When a neutral Bi vacancy in KBi2 (space group Fd-3m) (24-atom cell) is calculated with GGA-PBEsol (remark: doubtful: the k-mesh, or the interpolation on it, may be too coarse), the DOS within ~0.4 eV of EF is 0.284 states/eV per atom.
Experimentally, the (110) surface of ZnTe (F-43m) has a surface energy of 0.56 J/m² ((110) face, fracture energy, fracture experiments). When the (110) surface of ZnTe (space group F-43m) (10.7 Å film) is calculated with GGA-PBEsol, the surface energy σ is 0.34 J/m^2.
We ran r²SCAN on Ti6VW3Si6 (space group P312) and found that its mean atomic volume is 14.9 Å³/atom.
We ran r²SCAN on the (111) facet of Te (tellurium) (space group Pm-3m) (t_film = 3.6 Å) (remark: doubtful: it includes the strain energy of another functional's geometry) and found that its surface energy σ is 0.49 J/m^2.
We ran BLYP on the (001) surface of MgCuAl2 (space group Cmcm) (14.1 Å film) and found that its workfunction is 3.73 eV.
We ran revPBE+D3(BJ) on Br substituting for I in KI (space group Pm-3m) (1 in 16) and found that its substitutional energy is -0.29 eV.
When KTlF3 (space group Fm-3m) is calculated with GGA-PBE, the mean atomic volume is 21.9 Å³/atom.
When the (0001) surface of Al2Cu (space group P-3m1) (12.4 Å film) is calculated with PET-MAD-S 1.6 (machine-learned potential), the surface energy σ is 1.02 J/m^2.
We ran LDA on a freestanding sheet of GeC (germanium carbide) (space group P63/mmc) (layer count 1) and found that its theoretical energy band gap is 2.06 eV.
When As substituting for Si (next to 6 Co and 3 Pd) in CoPdSi (space group P-62m) (1 out of 9) is calculated with GGA-PBEsol (remark: doubtful), the net μ_spin per cell is 3.728 Bohr magnetons.
When a neutral H interstitial in Nb2GaC (space group P63/mmc) (32-atom cell) is calculated with GGA-PBE, the DOS within ~0.4 eV of EF is 0.372 states/eV per atom.
We ran HSE on the (110) facet of ordered InBr0.5I0.5 (space group Amm2) (t_film = 9.8 Å) and found that its theoretical energy band gap is 1.84 eV.
We ran GGA-PBE on the (010) facet of orthorhombic copper diselenide (t_film = 9.2 Å) and found that its DOS within ~0.2 eV of EF is 0.505 states/eV per atom.
In the lab, KInTe2 (I4/mcm) shows a = 8.598, c = 7.312 Å (296 K, diffraction). We ran GGA-PBE on KInTe2 (space group I4/mcm) and found that its lattice parameter along the a axis is 8.795 Å, its lattice parameter c is 7.426 Å, its mass density is 4.731 g/cm3, its average nearest-neighbor distance is 3.067 Å and its shortest interatomic contact is 2.852 Å.
We ran AM05 on Pb substituting for In in ordered In0.75Ga0.25N (space group P-43m) (1 out of 12) (remark: doubtful: it includes the strain energy of another functional's geometry) and found that its substitutional energy is 1.77 eV.
When a (001) thin film of ScSb (scandium antimonide) (≈12 Å thick, Sc → Lu substitution at the outermost Sc sites) is calculated with GGA-PBE, the workfunction is 4.14 eV.
We ran r²SCAN on GaAl2AsSb2 (space group Imm2) and found that its conduction-band effective mass is 0.17 m0.
When the (11-20) surface of Zn4SSe3 (space group R3m) (5.9 Å film) is calculated with GGA-PBEsol, the average nearest-neighbor distance is 2.347 Å, the film thickness t from the outermost nuclear positions is 4.326 Å and the shortest interatomic contact is 2.250 Å.
We ran GGA-PBEsol on the (100) facet of MgCo3O4 (space group C2/m) (t_film = 14.3 Å) (remark: not the ground state) and found that its theoretical energy band gap is 0.00 eV.
When the (11-20) facet of gamma-molybdenum monocarbide (t_film = 8.7 Å) is calculated with AM05 (remark: doubtful: it includes the strain energy of another functional's geometry), the surface energy σ is 3.63 J/m^2.
When P substituting for As in InAs (indium arsenide) (1 out of 16) is calculated with GGA-PBEsol (remark: doubtful: it includes the strain energy of another functional's geometry), the substitutional energy is 0.07 eV.
When the (11-20) surface of InGaSb2 (space group P3m1) (6.7 Å film) is calculated with GGA-PBE, the ionization energy is 4.75 eV.
We ran GGA-PBE on HfGeO4 (hafnium germanate) (space group F-43m) and found that its lattice parameter along the a axis is 8.510 Å and its mass density is 3.396 g/cm3.
We ran GGA-PBE on the (110) facet of LaB6 (lanthanum hexaboride) (space group Pm-3m) (t_film = 5.9 Å) and found that its average nearest-neighbor distance is 1.877 Å, its film thickness t from the outermost nuclear positions is 4.659 Å and its shortest interatomic contact is 1.655 Å.
We ran GGA-PBEsol on ZrTaNb2N4 (space group P3m1) and found that its lattice parameter along the a axis is 2.995 Å, its lattice parameter c is 11.04 Å, its mass density is 9.950 g/cm3, its average nearest-neighbor distance is 2.194 Å and its shortest interatomic contact is 2.168 Å.
When S substituting for N (site 4 of 6) in Sc3Ga2AlN6 (space group Cm) (1 out of 18) is calculated with LDA (remark: doubtful), the net μ_spin per cell is 0.182 Bohr magnetons and the largest single-site spin moment (m_max) is 0.038 Bohr magnetons.
We ran LDA on the (11-20) surface of SnSiGe2 (space group P3m1) (4.1 Å film, hydrogen-capped) (remark: doubtful: it includes the strain energy of another functional's geometry) and found that its surface energy referenced to the bulk and molecular H2 is 0.097 J/m^2.
When the (11-20) facet of ordered Mg0.5Zn0.5Se (space group R3m) (t_film = 12.4 Å) is calculated with LDA, the ionization energy is 6.00 eV.
We ran GGA-PBEsol on In2MnFeO6 (space group P-6m2) and found that its lattice parameter along the a axis is 3.350 Å and its lattice parameter c is 12.03 Å.
When Ag2ZnSnO4 (space group P-3m1) is calculated with GGA-PBEsol (remark: doubtful: the average over energy may be far from the value at the Fermi level itself, and can even change the other way), the DOS within ~0.4 eV of EF is 0.395 states/eV per atom.
When the (001) facet of CoCu (space group P2/m) (t_film = 12.1 Å) is calculated with WC, the net spin moment is 0.81 μB/atom.
We ran SevenNet-0 (machine-learned potential) on In2Sn2O6IBr (space group Fmmm) and found that its incompressibility is 90 GPa.